First-principles data

GGA-PBEsol gives V2IrNiSi2 (R3m, no. 160) a volume of 14.4 A^3/atom.
SevenNet-0 (machine-learned potential) gives HfSnZr2O6Te2 (Fmm2) a volume of 20.5 A^3/atom.
PET-OMat-S (machine-learned potential) predicts that hexagonal PtSn has a volume of 20.8 A^3/atom. When it is measured, the volume is 19.81 Å³/atom (diffraction).
DFT-LDA gives h-boron nitride (P6_3/mmc, no. 194) (-2.4% biaxial strain in the (0001) plane) a volume of 8.3 A^3/atom. Experimentally, unstrained BN (P63/mmc) has a volume of 9.04 Å³/atom (diffraction).
PET-OMat-S (machine-learned potential) gives Cd2ZnS2Se (Imm2, no. 44) a volume of 25.2 A^3/atom.
r²SCAN gives HfRhGe (P-62m, no. 189) (+1.5% biaxial strain in the (0001) plane) a volume of 16.4 A^3/atom.
r²SCAN predicts that K2PbBr6 (P4/mnc, no. 128) has a volume of 34.1 A^3/atom.
DFT-LDA predicts that AgCuPtSn (F-43m, no. 216) has a volume of 15.7 A^3/atom.
WC gives ordered Cd0.5Hg0.5Se (P-4m2, no. 115) (-1% biaxial strain in the (001) plane) a volume of 29.1 A^3/atom.
PET-MAD-S 1.6 (machine-learned potential) gives GeSi2O6 (C2) a volume of 13.0 A^3/atom.
GGA-PBEsol predicts that CdZnO2 (P1) (Cm order with 58% unlike pairs) has a volume of 13.9 A^3/atom.
MACE-MPA-0 (machine-learned potential) gives CaCeRu2O6 (R32) (at 2 GPa) a volume of 11.8 A^3/atom.
GGA-PBE predicts that W5Mo3 (P2) (at 16 GPa) has a volume of 15.3 A^3/atom.
MACE-MPA-0 (machine-learned potential) predicts that CrMoN2 (P-3m1, no. 164) (at 8 GPa) has a volume of 9.1 A^3/atom.
optB88-vdW predicts that CrVS2Se2 (P3m1, no. 156) has a volume of 18.8 A^3/atom.
r²SCAN+D3(BJ)-ATM gives Cs2SnF6 (cesium hexafluorostannate) (Fm-3m, no. 225) a volume of 21.0 A^3/atom.
PET-OMat-S (machine-learned potential) gives GdCoAgB2 (I-4m2) (at 12 GPa) a volume of 12.1 A^3/atom.
GGA-PBE gives WGeSiO6 (P2, no. 3) (+3% uniaxial strain along [001]) a volume of 16.6 A^3/atom.
PET-OMat-S (machine-learned potential) gives GdCuAl (P6_3/mmc, no. 194) a volume of 20.3 A^3/atom.
MACE-MPA-0 (machine-learned potential) gives Ti3Nb3Al2C4 (P-3m1) (+3% biaxial strain in the (0001) plane) a volume of 13.6 A^3/atom.
PET-MAD-S 1.6 (machine-learned potential) gives Al2Cu (P-3m1) a volume of 14.2 A^3/atom. Measurements on Al2Cu (I4/mcm) find a volume of 14.96 Å³/atom (diffraction).
PBE+U+D3(BJ)-ATM gives ordered Zr0.5Hf0.5O2 (Pnc2, no. 30) a volume of 12.4 A^3/atom.
GGA-PBE gives delta-molybdenum mononitride (P6_3mc, no. 186) a volume of 10.1 A^3/atom. As measured, it has a volume of 10.01 Å³/atom (diffraction).
SevenNet-l3i5 (machine-learned potential) predicts that ordered Ga0.5Al0.5N (Cm, no. 8) (Cm order with 44% unlike pairs) has a volume of 11.2 A^3/atom.